Formula; Symmetry; System; Theory; Remark; Result; experiment
Ag2HgSiS2Te2; C2; -; r²SCAN; -; hole effective mass (harmonic mean over directions) 0.848 m0; -
ZrAu4; I4/m; -; EAM (force field); -; atomic volume 18.8 A^3/atom; -
orthorhombic intermetallic Cu5CoPd3Pt; Pmm2; -; PBEsol; -; net spin moment 0.21 Bohr magnetons per atom; -
tetragonal WOCl4; I4; -; rev-vdW-DF2; -; bulk elastic modulus 16 GPa; -
trigonal PbIr2S6 (lead iridium sulfide); P-31m; -; SevenNet-l3i5 (machine-learned potential); without LO-TO splitting; highest optical phonon frequency at Γ 410 1/cm; -
NaSbTe2; R3m; -; PET-OMat-S (machine-learned potential); -; atomic volume 32.9 A^3/atom; -
rhombohedral ordered Hf0.25Zr0.75O2; R-3m; -; HSE06; -; calculated band gap 5.07 eV; -
tetragonal BaAl2ZrO6 (barium aluminum zirconium oxide); P4/mmm; -; SevenNet-0 (machine-learned potential); -; atomic volume 10.9 A^3/atom; -
tetragonal intermetallic Mg3Au4Ga; P4/mmm; -; HSE06; -; E_f -0.48 eV atom⁻¹; -
Al4AsSb3; Fmm2; -; PBE0; -; calculated band gap 2.33 eV; -
triclinic intermetallic Sc2HfZr2Co2; P1; [100] axis strained uniaxially by +1%; PBEsol; -; "total energy per atom referenced to zero strain 0.579 meV/atom; uniaxial stress (+ tensile, − compressive) 0.914 GPa"; -
triclinic C7H9NO2S; P1; -; r2SCAN+rVV10; -; atomic volume 9.4 A^3/atom; volume = 10.14 Å³/atom (295 K, diffraction)
orthorhombic SrO2 (strontium oxide); Pnma; at p = 10 GPa; HSE06; -; calculated band gap 5.95 eV; -
tetragonal intermetallic TaCoNiGa; P42/mmc; -; PET-OMat-S (machine-learned potential); -; energy difference ΔE with respect to the F-43m ordered configuration -9.487 meV/atom; -
RbTlZn2P2; P-3m1; -; PBEsol; -; bulk elastic modulus 44 GPa; -
C8H18N2Te4; C2/m; -1.5% biaxial strain in the (100) plane; r2SCAN+D3(BJ); -; hole effective mass (harmonic mean over directions) 1.056 m0; -